Computed values

Compound  Space group  Theory  Remark  Result  observed
C15 Ir$_2$Sc  Fd$\bar{3}$m  revPBE+D3  -  lattice parameter a 7.306 Å  a = 7.348 Å (diffraction)
chalcopyrite cadmium germanium diarsenide  -  vdW-DF-cx  -  average volume per atom 25 Å3/atom  -
orthorhombic perovskite OsNaO$_3$  -  HSEsol  in its own antiferromagnetic order  net spin moment 0.0 Bohr magnetons per atom  -
Os2Si3  Pbcn  vdW-DF-cx  -  computed direct band gap 0.82 eV  band gap = 2.3 eV (Ru2Si3 type, orthorhombic, 300 K, direct)
europium(III) vanadate (EuVO$_4$)  I4$_1$/amd  r2SCAN+rVV10  -  net spin moment 1.0 Bohr magnetons per atom  -
orthophosphoric acid (H$_3$PO$_4$)  P2$_1$/c  HSEsol  -  lattice parameter a 5.864 Å; b-axis length 4.724 Å; cell length c 11.981 Å; unit-cell angle β 97.20 °  -
double perovskite barium yttrium tantalate  Fm$\bar{3}$m  DFT (PBE)  of the electrons alone, at long wavelengths  refractive index (RI) 2.14; double refraction 0.000  -
AlNiY  P$\bar{6}$2m  PET-OMat (a learned potential that was trained on PBE), at its own relaxed structure and not DFT's  -  formation enthalpy -0.6 eV atom⁻¹  -
InBa$_3$S$_4$Cl  I4/mcm  r2SCANh  -  computed E$_{gap}$ 3.9 eV  -
rock-salt AgCl  Fm-3m  r2SCAN+D3  -  c$_{33}$ 78.6 GPa; c$_{44}$ 4.9 GPa; c$_{66}$ 4.9 GPa  C44 = 6.2 GPa (295 K)
HgBa$_2$S$_5$  Pnma  r2SCANh  -  computed direct band gap 2.60 eV  -
berthierite (FeSb$_2$S$_4$)  -  B3LYP  -  m$_{spin}$(Fe) 3.53 μ_B  -